Simulation summary

crystal & symmetry & system & theory & remark & result & measured \\
\hline
tetragonal Ti$_5$Co$_4$Cu & P4/mmm, #123 & - & EAM (force field) & - & arithmetic mean of the Voigt and Reuss shear moduli 30.56 GPa; polycrystalline Young's modulus (Hill) 84.80 GPa; elastic modulus C$_{11}$ 132.6 GPa; elastic modulus C$_{12}$ 120.8 GPa; elastic modulus C$_{13}$ 123.9 GPa; elastic modulus C$_{33}$ 127.5 GPa & - \\
monoclinic ZrMoWO$_8$ & Cm, #8 & uniaxial strain ∥ [010]: +1.5%, transverse dimensions constant & SevenNet-0 (machine-learned potential) & - & E$_{strain}$ 1.071 meV per atom; σ (uniaxial, tension positive) 1.326 GPa & - \\
monoclinic Sc$_3$GaAl$_2$N$_6$ & Cm, #8 & +1.6% [001] uniaxial strain & r2SCAN meta-GGA & - & longest Sc bond length in the first coordination shell 2.485 Å; mean transverse normal strain -0.354 % & - \\
WS2 & P-6m2 & - & r2SCAN+D3(BJ) & - & calculated minimum direct band gap 1.911 eV & WS2 (P63/mmc): smallest direct gap 1.98 eV (300 K, A exciton transition energy, exciton binding not added) \\
Cd2SnS3 & Immm & - & r2SCAN meta-GGA & - & cell volume per atom 22 Å3/atom & - \\
6R-TaS2 & R3m & - & vdW-DF-cx & doubtful: it includes the strain energy of another functional's geometry & ΔH$_f$ -1.3 eV atom⁻¹ & TaS2 (phase not stated): formation enthalpy -84.6 kcal/mol (298 K) \\
rock-salt RbF & Fm-3m, #225 & - & vdW-DF-C09 & - & electron effective mass m* 0.46 m0 & - \\
tetragonal La$_2$NAs & P4/mmm, #123 & - & r2SCAN meta-GGA & - & calculated density 6.170 g/cm3; ⟨d$_{NN}$⟩ 2.908 Å; lattice parameter a 4.112 Å; c-axis lattice parameter 5.838 Å; average of the 6 shortest interatomic distances from the N site 2.911 Å & - \\
hexagonal TiW$_2$AlC$_2$ & P6$_3$/mmc, #194 & biaxial ε$_∥$ = -1.5%, (0001) plane & r2SCAN meta-GGA & - & near-Fermi-level density of states (DOS, window half-width ≈ 0.4 eV) 0.395 states/eV per atom; E$_{strain}$ 8.955 meV per atom; average in-plane normal stress (+ tensile, − compressive) -8.215 GPa & - \\
Ba3Al2Ge2 & Immm & - & DFT (PBEsol) & - & Debye temperature (elastic) 223.5 K & - \\
Cd4HgS4Te & Cm & - & HSE06 hybrid DFT & - & lattice parameter a 14.13 Å; lattice constant b 4.270 Å; c-axis lattice parameter 10.44 Å; calculated density 5.504 g/cm3; ⟨d$_{NN}$⟩ 2.582 Å; β (conventional cell) 119.7 deg & - \\
TiCo3B2 & P6/mmm & - & r2SCAN meta-GGA & - & net spin moment 0.1 μB/atom & - \\
monoclinic PtCoGeSi & Pm, #6 & - & r2SCAN meta-GGA & - & ΔH$_f$ -0.5 eV atom⁻¹ & - \\
triclinic CuV$_2$O$_6$ & P-1, #2 & uniaxial strain ∥ [001]: +2%, transverse dimensions constant & r2SCAN meta-GGA & doubtful & harmonic mean of the directional hole effective masses 3.641 m0 & - \\
tetragonal RuCu$_3$Ga$_5$ & I-4m2, #119 & - & r2SCAN meta-GGA & - & cell volume per atom 16 Å3/atom & - \\
orthorhombic CoPd$_2$ & Cmcm, #63 & up-up-down-down spin configuration & WC & - & near-Fermi-level density of states (DOS, window half-width ≈ 0.4 eV) 1.603 states/eV per atom; maximum spin magnetic moment on a single atom 1.987 μB; ΔE with respect to the parallel-spin start 192.0 meV per Co atom & - \\
cubic MnCo$_7$ & Fm-3m, #225 & - & LAK & - & net spin moment 2.0 μB/atom & - \\
AgBC4P4 & P-43m & - & DFT-LDA & doubtful & harmonic mean of the directional hole effective masses 2.358 m0 & - \\
Mo2GaC & P-6m2 & - & DFT (PBEsol) & - & cell volume per atom 13 Å3/atom & - \\
trigonal Rh$_5$PtNi$_4$ & P3m1, #156 & -2.4% [0001] uniaxial strain & HSE12 & doubtful: the cells may be in different spin or electronic states, so their differences needn't come from the stated change & near-Fermi-level density of states (DOS, window half-width ≈ 0.2 eV) 0.293 states/eV per atom; spin polarization near the Fermi level -10.18 %; maximum spin magnetic moment on a single atom 1.536 μB & - \\
TiSe5 & Cmcm & +1.2% biaxial strain in the (010) plane & r2SCAN+D3(BJ) & - & calculated band-gap energy 0.0 eV & - \\
HfSnSe4 & P-1 & P-1 order with 67% unlike pairs & r2SCAN+D3(BJ) & - & energy difference ΔE with respect to the C2/m ordered configuration -3.624 meV per atom & - \\
tetragonal Cu$_2$ZnCl$_4$ & I-42m, #121 & - & GFN1-xTB (tight binding) & - & electron effective mass m* 0.71 m0 & - \\
double perovskite Cs$_2$NaYbCl$_6$ & - & +2.4% biaxial (001) strain at constant perpendicular cell length & HSE06 hybrid DFT & 4f levels left out & calculated band-gap energy 6.6 eV & Cs2NaYbCl6 (Fm-3m): optical gap 4.12 eV (nanostructure, UV-vis absorption) \\
trigonal Mg$_2$GeS$_4$ & P-3m1, #164 & - & TASK & - & harmonic mean of the directional hole effective masses 2.409 m0 & - \\
NdAuAl & P-62m & - & DFT (PBEsol) & - & cell volume per atom 21 Å3/atom & - \\
monoclinic CsBiH & C2/m, #12 & - & PET-MAD-S 1.6 (machine-learned potential) & - & arithmetic mean of the Voigt and Reuss shear moduli 4.90 GPa; polycrystalline Young's modulus (Hill) 12.37 GPa; ν$_{VRH}$ 0.263; longitudinal wave speed c$_L$ in a polycrystal 1.743 km/s; v$_t$ (polycrystal) 0.989 km/s; Debye temperature (elastic) 97.44 K & - \\
Ca2Ni4AgP3 & P-4m2 & - & r2SCAN meta-GGA & - & ΔH$_f$ -0.7 eV atom⁻¹ & - \\
orthorhombic IrB$_2$ & Pmmn, #59 & - & optPBE-vdW & - & near-Fermi-level density of states (DOS, window half-width ≈ 0.2 eV) 0.286 states/eV per atom & - \\
Ta8Ni3Pt & P422 & - & HSE06 hybrid DFT & - & calculated band-gap energy 0.0 eV & - \\
rhombohedral AgSmSe$_2$ & R-3m, #166 & - & r2SCAN meta-GGA & - & calculated band-gap energy 0.0 eV & - \\
cubic TiFe$_5$ & F-43m, #216 & - & mTASK & doubtful & net spin moment 2.0 μB/atom & - \\